Calculated properties

LaZn2GaAl (space group Imm2), at 8 GPa / PBEsol / volume per atom 18 Å^3/atom
HfTa$_{4}$N$_{4}$ (space group I4/m) / PBEsol / formation energy -1.2 eV/atom
LaCoGa$_{6}$ (space group P4/mmm) / HSE06 / formation energy -0.4 eV/atom
Mg2GaAl2 (space group P2/m) / PBEsol / volume per atom 19 Å^3/atom
alpha-cobalt (space group P6$_{3}$/mmc), spins up-up-down-down / r2SCAN / mean density of states in a window of roughly ±0.4 eV centred on E$_{F}$ 1.031 states/eV per atom / maximum local spin moment 1.818 μ_B / energy referenced to the solution from a parallel initial spin alignment 174.8 meV per Co atom; vs measured: Co (P63/mmc): ordered moment = 1.71 μB (powder, for Co)
ordered Rb$_{0.5}$K$_{0.5}$ClF$_{6}$ (space group R$\bar{3}$), +2% biaxial strain in the (11-20) plane / LDA (VWN) / theoretical VBM–CBM gap 3.5 eV
BaScGeF (space group P4/nmm), on the lattice of BaScSiF / B1WC / theoretical minimum direct band gap 1.615 eV
ordered Sn$_{0.5}$Ge$_{1.5}$C$_{3}$ (space group Imm2) / MS0 (remark: doubtful: it includes the strain energy of another functional's geometry) / formation energy 0.8 eV/atom